## cubic Co7Ir [Fm-3m]
r2SCAN meta-GGA results
volume per atom: 11.5 Å^3/atom

## orthorhombic Fe2Co [Cmmm]
r2SCAN meta-GGA results
maximum magnetic moment on an individual atom: 2.96 Bohr magnetons
volume magnetization μ0M: 2.46 T
absolute DOS spin polarization at EF: 32 %
energetic preference for ferromagnetism over the lowest-lying alternative ordering: 173 meV per magnetic atom
experimental value: Fe2Co (phase not stated): saturation magnetisation 2.43 T (298 K, saturation induction, approximate composition)

## rhombohedral Cs3RbO2 [R-3m]
r2SCAN+rVV10 results
volume per atom: 31.1 Å^3/atom

## MgSn(BO3)2 [R-3]
PBE0 results
calculated minimum vertical gap between the valence and conduction bands: 6.77 eV
calculated band gap with SOC: 6.67 eV
density: 4.52 g cm⁻³
energy relative to competing phases: -7 meV atom⁻¹

## cubic WOs2Be [Fm-3m]
r2SCAN meta-GGA results
shear modulus of elasticity: 149 GPa
Young's modulus E: 387 GPa

## rhombohedral LaCo12B6 [R-3m]
r2SCAN meta-GGA results
density: 7.97 g cm⁻³
energy relative to competing phases: -2 meV atom⁻¹
atomization energy per atom: 5.39 eV per atom
density of states at the Fermi level: 0.53 per eV per atom

## rock-salt CoO
r2SCAN+U results
shear modulus of elasticity: 79.7 GPa
Young's modulus E: 210 GPa
experimental value: shear modulus 72.18 GPa (rock salt, single crystal, 303 K, Hill average from single-crystal constants, ultrasonic pulse), Young's modulus 170 GPa (before the drop near the Néel temperature)

## orthorhombic K3Au5In [Imma]
r2SCAN meta-GGA results
density: 8.65 g cm⁻³
energy relative to competing phases: -21 meV atom⁻¹
atomization energy per atom: 2.83 eV per atom
density of states at the Fermi level: 0.28 per eV per atom

## SrMgPd [Pnma]
DFT (PBE) results
net magnetic moment μ: 0.00 μ_B/atom

## rhombohedral NaZnF3 [R3]
r2SCAN meta-GGA results
volume per atom: 11.9 Å^3/atom
experimental value: NaZnF3 (Pnma): volume 11.72 Å³/atom (293 K, diffraction)

## monoclinic Bi2O2Se [C2/m]
HSE06 hybrid DFT results
calculated band gap: 1.62 eV

## orthorhombic Li2VCl4 [Cmmm]
r2SCAN meta-GGA results
calculated band gap: 2.66 eV

## tetragonal ErBi2O4I [P4/mmm]
HSE06 hybrid DFT results
remark: 4f levels left out
calculated band gap: 2.29 eV

## tetragonal TiFe2As [I4/mmm]
DFT (PBE) results
density: 7.94 g cm⁻³
energy relative to competing phases: 179 meV atom⁻¹
atomization energy per atom: 4.86 eV per atom
density of states at the Fermi level: 0.34 per eV per atom

## tetragonal NpRu2Si2 [I4/mmm]
DFT (PBE) results
density: 9.85 g cm⁻³
energy relative to competing phases: -58 meV atom⁻¹
atomization energy per atom: 6.16 eV per atom

## cubic BaCu6O8 [Fm-3m]
r2SCAN meta-GGA results
remark: the magnetic order is undecided
net magnetic moment μ: 0.00 μ_B/atom

## orthorhombic VO [Amm2]
r2SCAN+U results
density: 5.55 g cm⁻³
experimental value: VO (cubic, defect NaCl type, Fm-3m): density 5.76 g/cm³

## Co2VO5 [P-1]
r2SCAN meta-GGA results
ΔHf: -1.80 eV per atom

## CuFe2TiS4 [P-42c]
r2SCAN meta-GGA results
volume per atom: 20.2 Å^3/atom

## cubic MnMoO4 [F-43m]
r2SCAN meta-GGA results
volume per atom: 27.0 Å^3/atom
experimental value: MnMoO4 (C2/m): volume 14.23 Å³/atom (diffraction)

## cubic HoRh3B [Pm-3m]
DFT (PBE) results
ΔHf: -0.80 eV per atom

## trigonal Li5C3S2 [P-3m1]
DFT (PBE) results
ΔHf: -0.73 eV per atom

## orthorhombic Fe2CoPdN [Pmma]
r2SCAN meta-GGA results
maximum magnetic moment on an individual atom: 2.84 Bohr magnetons
volume magnetization μ0M: 1.61 T
absolute DOS spin polarization at EF: 72 %
energetic preference for ferromagnetism over the lowest-lying alternative ordering: 85 meV per magnetic atom

## trigonal MoAl5B3C [P3m1]
r2SCAN meta-GGA results
shear modulus of elasticity: 93 GPa
Young's modulus E: 227 GPa

## tetragonal YMn2Ge2 [I4/mmm]
r2SCAN meta-GGA results
Young's modulus E: 130 GPa

## ReGaGe [P4/nmm]
r2SCAN meta-GGA results
ΔHf: -0.04 eV per atom

## trigonal Li7Si2 [P-3m1]
DFT (PBE) results
density: 1.32 g cm⁻³
energy relative to competing phases: 12 meV atom⁻¹
atomization energy per atom: 2.50 eV per atom
density of states at the Fermi level: 0.24 per eV per atom
experimental value: Li7Si2 (Pbam): density 1.292 g/cm³

## rhombohedral MgPb5 [R-3c]
r2SCAN meta-GGA results
ΔHf: 0.01 eV per atom

## hexagonal NaBaAs [P-62m]
DD-r2SCANH with spin-orbit coupling results
calculated band gap: 1.72 eV

## tetragonal LuCo2 [I41/amd]
r2SCAN with spin-orbit coupling in second variation results
r2SCAN m_orb at the site with the largest local moment: 0.092 Bohr magnetons

## orthorhombic TaRuP [Pnma]
r2SCAN meta-GGA results
ΔHf: -0.85 eV per atom

## LiAuF6 [R-3]
r2SCAN+rVV10 results
density: 5.69 g cm⁻³
energy relative to competing phases: -128 meV atom⁻¹
atomization energy per atom: 3.01 eV per atom